Simulation summary

## Y2Cr2O3S3 in P-4m2, no. 115, using the Y2Ti2O3S3 cell parameters
LDA results
remark: doubtful
magnetic moment: 0.58 μB per atom

## AuMnAs in P4/nmm, no. 129
GGA-PBEsol results
remark: not the ground state
magnetic moment: 0.00 μB per atom

## antiperovskite Fe3PdN
GGA-PBEsol results
magnetic moment: 1.59 μB per atom

## CoPt in Pm-3m
LDA results
magnetic moment: 1.06 μB per atom
experiment: CoPt (P4/mmm): saturation moment per atom = 1.2 μB (magnetization)

## CoW3 in Fm-3m
LDA results
magnetic moment: 0.29 μB per atom

## bcc Fe in Im-3m
GGA-PBEsol results
magnetic moment: 2.13 μB per atom
experiment: saturation moment per atom = 2.221 μB (0 K)

## MoFeB2 in I4_1md, no. 109
LDA results
magnetic moment: 0.42 μB per atom

## SrTi2B2O7 in R32, +3% uniaxial strain along [11-20]
LDA+U results
magnetic moment: 0.17 μB per atom

## Hf9MoCr3Mn in P6_3/mmc, no. 194
GGA-PBE results
magnetic moment: 0.11 μB per atom

## tetragonal FeTe in P4/nmm
LDA results
magnetic moment: 1.15 μB per atom

## Li4CoCuIn2 in R3m, no. 160
GGA-PBE results
magnetic moment: 0.07 μB per atom

## CuVAsO6 in Cc, no. 9
GGA-PBEsol results
magnetic moment: 0.11 μB per atom

## Hg5MnSe2Te4 in Cm
LDA results
magnetic moment: 0.41 μB per atom

## NiAs2O6 in P-31m, no. 162, +2% (0001) biaxial strain, out-of-plane dimension fixed
LDA+U results
magnetic moment: 0.22 μB per atom

## BiRuSc2O6 in R3, no. 146, using the BiRuFe2O6 cell parameters
LAK results
magnetic moment: 0.10 μB per atom

## YNi5 in P6/mmm, +3% biaxial strain in the (0001) plane, other dimensions held
GGA-PBEsol results
magnetic moment: 0.24 μB per atom

## SnV2S6, ultrathin sheet
r²SCAN results
magnetic moment: 0.22 μB per atom

## CdCrS2 in R3m
LDA results
magnetic moment: 1.00 μB per atom

## NbCo2Ni in P4/mmm, no. 123, using the NbCo2Al cell parameters
RPBE results
remark: doubtful: the run may have ended in a false, metastable or unconverged electronic or spin state
magnetic moment: 0.00 μB per atom

## FePtNi2 in Cmmm, no. 65
LDA results
magnetic moment: 1.09 μB per atom

## Ti6Ni16Ge7 in Fm-3m, no. 225
GGA-PBE results
magnetic moment: 0.00 μB per atom

## Fe2Co3Ni3 in Pmmm, no. 47, +4.5% (001) biaxial strain, out-of-plane dimension fixed
GGA-PBE results
magnetic moment: 1.52 μB per atom

## Fe2OF3 in Amm2, no. 38
GGA-PBE results
remark: doubtful
magnetic moment: 1.11 μB per atom

## C14 Laves phase NbFe2 in P63/mmc, +2% biaxial strain in the (0001) plane, other dimensions held
WC results
magnetic moment: 0.81 μB per atom